Calculated properties

| Crystal | Symmetry | System | Method | Remark | Result | experiment |
|---|---|---|---|---|---|---|
| magnesium beryllium zinc telluride (MgBeZnTe3) | #156 | (11-20) facet, 4.2 Å film | PBEsol | - | calculated direct gap Eg,dir 2.112 eV | - |
| SnSi11 | C222 | neutral Si vacancy (site 4 of 5), 24-atom cell, Sn-rich | HSE06 | doubtful: it includes the strain energy of another functional's geometry | energy of formation 3.86 eV | - |
| MgBi2O6 | P42/mnm | P substituting for Bi, 1 in 8 | PET-OMat-S (machine-learned potential) | - | substitution energy E_sub -2.31 eV | - |
| Zn4HgSeTe4 | #160 | - | WC | doubtful: the gap is so narrow that the bands may be crossed or inverted | calculated direct gap Eg,dir 0.070 eV | - |
| ReMo4S8Se2 | #8 | two-dimensional crystal, 2 layers | r²SCAN+D3(BJ) | doubtful: the average over energy may be far from the value at the Fermi level itself, and can even change the other way | average DOS within approximately ±0.2 eV of the Fermi level 0.489 states/eV per atom | - |
| AlGa3PAs3 | #156 | neutral V_Ga (next to 3 As and 1 P), 32-atom cell, from the pure elements | SevenNet-l3i5+D3(BJ) (machine-learned potential) | - | energy of formation 2.51 eV | - |
| LuZnSn2 intermetallic | #129 | - | vdW-DF2 | doubtful: it includes the strain energy of another functional's geometry | formation energy from the elements -0.10 eV atom⁻¹ | - |
| Zr6C3O2 | C2/m | - | HSE06 | - | calculated energy gap 0.00 eV | - |
| indium gallium aluminum antimonide (In4Ga3AlSb8) | #6 | Si_Ga (site 1 of 3), 1 in 6 | r²SCAN+D3(BJ)+SOC | doubtful: it includes the strain energy of another functional's geometry | substitution energy E_sub 1.42 eV | - |
| calcium cobalt manganese oxide (Ca3CoMnO6) | #167 | neutral V_Co, 44-atom cell, from the pure elements | HSE06 | doubtful: it includes the strain energy of another functional's geometry | energy of formation 3.99 eV | - |
| La2Ni2GeSi | P-6m2 | neutral Ge vacancy, 24-atom cell | AM05 | - | average DOS within approximately ±0.4 eV of the Fermi level 0.931 states/eV per atom | - |
| ordered Mg0.5Zn0.5Se | #1 | In_Zn (site 2 of 3), 1 in 6 | r2SCAN | doubtful | total spin moment per cell 0.333 μ_B; max. atomic spin moment ms 0.085 μ_B | - |
| scandium nickel carbide (ScNiC2) | - | thin (100)-oriented layer, about 8 Å thick, with Cu for the outermost Ni | HISS | - | net spin moment 0.06 μB per atom | - |
| La8Ge5Te | I-4 | neutral Ge vacancy (site 2 of 2), 28-atom cell | WC | - | average DOS within approximately ±0.4 eV of the Fermi level 0.884 states/eV per atom | - |
| lanthanum cobalt silicide (La2CoSi) | #160 | (11-20) facet, 6.1 Å film | HSE06 | - | E_vac − EF 2.76 eV | - |
| InSbO3 | R-3 | - | r2SCAN | - | calculated direct gap Eg,dir 3.508 eV | - |
| Sn5Cd4GeO16 | #2 | neutral V_O (site 4 of 8), 52-atom cell, from the pure elements | MACE-MPA-0+D3(BJ) (machine-learned potential) | - | energy of formation 3.35 eV | - |
| RhCu2 intermetallic | #164 | (0001) facet, 6.3 Å film | r2SCAN | - | E_vac − EF 5.05 eV | - |
| strontium nickel oxide (Sr4NiO6) | #167 | neutral V_Ni, 44-atom cell | r2SCAN | - | average outward displacement of the defect's nearest neighbors 0.316 Å; maximum host-atom displacement Δr_max 0.318 Å | - |
| lanthanum scandium nickel phosphide (LaScNiP2) | #186 | (10-10) facet, 6.9 Å film | PBEsol | - | E_vac − EF 3.35 eV | - |
| ordered GaP0.8Sb0.2 | #8 | neutral Sb_P (site 4 of 4), 30-atom cell | HSE06 | - | calculated largest gap near EF 0.618 eV; calculated E_gap (HOMO-LUMO) 0.618 eV | - |
| yttrium platinum phosphide (YPt3P) | #6 | neutral V_Pt (9-fold site), 30-atom cell | r2SCAN | - | average DOS within approximately ±0.4 eV of the Fermi level 0.470 states/eV per atom | - |
| ordered Ni2Ge0.75Si0.25 | #44 | neutral V_Ni (site 2 of 5), 36-atom cell, from the pure elements | MACE-MPA-0 (machine-learned potential) | - | energy of formation 0.37 eV | - |
| Ti3Al (trititanium aluminide) | #59 | (1 0 0) facet, 9.2 Å film | TM | - | average DOS within approximately ±0.2 eV of the Fermi level 1.256 states/eV per atom | - |
| Zr4AsN2S | P-6m2 | neutral Zr vacancy (site 1 of 2), 32-atom cell | BEEF-vdW | - | average DOS within approximately ±0.4 eV of the Fermi level 0.292 states/eV per atom | - |
| vanadium gallium carbide (V8GaC4) | #2 | neutral v_C (site 1 of 2), 26-atom cell, from the pure elements | PBEsol | - | energy of formation 2.50 eV | - |
| Na2WO4 (sodium wolframate) | #141 | Ta_W, 1 in 4 | LDA | - | total spin moment per cell 1 μ_B; max. atomic spin moment ms 0.224 μ_B | - |
| Sb2S2Te | #160 | two-dimensional crystal, 1 layer | rVV10 | - | cleaving energy 0.45 J m-2 | - |
| NiCu2Sn4 intermetallic | #12 | - | PBEsol | - | atomic volume 18.6 Å³/atom | - |
| HfPtPdCu intermetallic | #119 | (1 0 0) facet, 9.9 Å film | LDA | doubtful: it includes the strain energy of another functional's geometry | surface formation energy 2.51 J m-2 | - |
| kesterite copper zinc tin selenide | #82 | - | optB88-vdW | - | calculated largest gap near EF 0.375 eV; calculated E_gap (HOMO-LUMO) 0.039 eV | band gap = 1.0 eV |
| Sr6GeO8 | #225 | - | HSE06 | - | calculated largest gap near EF 3.185 eV; calculated E_gap (HOMO-LUMO) 3.185 eV | - |